Compound	Space group	Case	Functional	Remark	Result	lab value
rock salt silver chloride	Fm-3m	-1% biaxial strain in the (111) plane	MACE-MPA-0 (machine-learned potential)	-	average volume per atom 22 Å^3/atom	unstrained AgCl (Fm-3m): volume 21.33 Å³/atom (diffraction)
silica (SiO2)	I4/mmm	-	PBEsol	-	average volume per atom 18 Å^3/atom	SiO2 (P3221): volume 13.03 Å³/atom (diffraction)
potassium lanthanum titanium oxide KLaTi2O6	Amm2	-	LDA	doubtful	K_0 207 GPa	-
cadmium zinc selenide Cd2ZnSe3	P3m1	-	PBE0@PBE	-	calculated E_g (direct) 2.087 eV	Cd2ZnSe3 (alloy, P63mc): band gap 1.99 eV (295 K, photoluminescence)
WMoS4	-	sheet, +0.5% biaxial strain in its plane	PBE	doubtful	hole eff. mass (directional harmonic avg.) 2.534 m₀	-
HfO2	P42/nmc	-	HSE06@PBE	-	calculated bandgap energy 6.5 eV	HfO2 (P21/c): band gap 5.9 eV
ruthenium nickel tin silicide RuNiSnSi	Pmn2_1	+2.4% biaxial strain in the (100) plane, other dimensions held	PBE	-	average nearest-neighbor distance ⟨d_NN⟩ 2.436 angstrom; distance from ruthenium to the closest atom in its first coordination shell 2.385 angstrom; d_max from Ru to its first coordination shell 2.435 angstrom	-
Li2MgSi2O6	R-3	at 9 GPa	HSE06@PBE	-	calculated E_g (direct) 8.559 eV	-
ordered Ta0.25Nb0.75N	P-6m2	+1.5% biaxial strain in the (0001) plane	PET-OMAD-S (machine-learned potential)	-	average volume per atom 11 Å^3/atom	-
WC	R3m	-	PET-OMAD-S (machine-learned potential)	doubtful: it includes the strain energy of another functional's geometry	formation energy 0.0 eV per atom	WC (hexagonal, P-6m2): formation enthalpy -38.1 kJ/mol (298 K, error above 10%)
lanthanum vanadium selenide LaVSe4	P2/m	-	r2SCAN+D3(BJ)-ATM	-	net magnetization 0.3 Bohr magnetons per atom	-
Ge2STe	P4/nmm	at 3 GPa	r²SCAN	doubtful	density of electronic states g(E) within roughly 0.2 eV on either side of the Fermi level 0.038 states/eV per atom	-
ordered Mg2Cd0.5Zn0.5As2	Pm	-1.5% biaxial strain in the (100) plane	PBEsol	-	elastic strain energy 3.157 meV per atom; average in-plane stress (tensile positive) -1.595 GPa	-
ordered In0.5Ga0.5S0.5Se0.5	R3m	+3% uniaxial strain along [11-20]	GW (G₀W₀@PBEsol)	-	calculated bandgap energy 1.4 eV	-
Hf3Mo3C2N4	P3m1	-0.75% biaxial strain in the (11-20) plane	LDA	-	a-axis lattice constant 2.957 angstrom; lattice parameter c 16.82 angstrom; density 11.70 g/cm³; average nearest-neighbor distance ⟨d_NN⟩ 2.190 angstrom; distance from carbon to the closest atom in its first coordination shell 2.157 angstrom; d_max from C to its first coordination shell 2.288 angstrom	-
Fe2Ga intermetallic	Cmmm	at 12 GPa	PBEsol	-	density of electronic states g(E) within roughly 0.4 eV on either side of the Fermi level 0.906 states/eV per atom; highest spin magnetic moment among all atomic sites 1.768 Bohr magnetons	-
SiIn	Pm-3m	-	r²SCAN	doubtful: it includes the strain energy of another functional's geometry	formation energy 0.6 eV per atom	-
cesium strontium iodide (CsSrI3)	Cm	-	WC	-	m_e* 0.33 m₀	-
SnBi2Sb2Te7	P3m1	-	PBE0@PBE	doubtful: the step to a band edge, which was taken from another method's bands, may not hold here	calculated bandgap energy 0.8 eV	-
magnesium cadmium calcium selenide Mg2CdCaSe4	Cm	on the lattice of Mg2CdCaS4	SCAN	-	m_e* 0.22 m₀	-
ordered Cs0.5Rb0.5MgI3	P-6m2	-	PET-MAD-S 1.6+D3(BJ) (machine-learned potential)	-	stiffness matrix element C44 4.27 GPa; Voigt-Reuss-Hill Poisson ratio ν_VRH 0.287; speed of sound (longitudinal, polycrystalline) 2.537 km s⁻¹; polycrystalline transverse sound velocity 1.386 km s⁻¹; Debye temperature from elastic wave velocities 135.2 K	-
magnesium oxide (MgO)	-	2D sheet	PBE+SOC	-	E_vac − E_CBM 1.9 eV	-
Mg2Ni intermetallic	P6_222	at 20 GPa	PBE	-	average volume per atom 14 Å^3/atom	-
cubic PbMoO3	-	-	PBEsol	without LO-TO splitting	highest-frequency Γ mode without LO–TO splitting 583 cm^-1	-
Mg6SeSTe4	P3	-	r²SCAN	-	m_e* 0.23 m₀	-
niobium nickel silicide NbNiSi	F-43m	-0.75% biaxial strain in the (111) plane	LDA	-	average volume per atom 14 Å^3/atom	-
GeSi2O6	C222	-0.5% uniaxial strain along [100]	HSE06@PBE	-	calculated bandgap energy 6.7 eV	-
Fe7Co intermetallic	Im-3m	-	PBE	doubtful: it includes the strain energy of another functional's geometry	formation energy 0.1 eV per atom	-
potassium chromium nickel oxide KCr4Ni3O12	Im-3	-	r²SCAN	-	highest spin magnetic moment among all atomic sites 2.490 Bohr magnetons	-
ordered Mg0.5Cd0.5Se	R3m	at 4.5 GPa	PBEsol+U	-	average volume per atom 25 Å^3/atom	-
B2 cobalt aluminide	-	-	r²SCAN	-	average volume per atom 11 Å^3/atom	-
ZrTiSi2	Pmmm	-	PET-OMat-S (machine-learned potential)	-	average volume per atom 16 Å^3/atom	-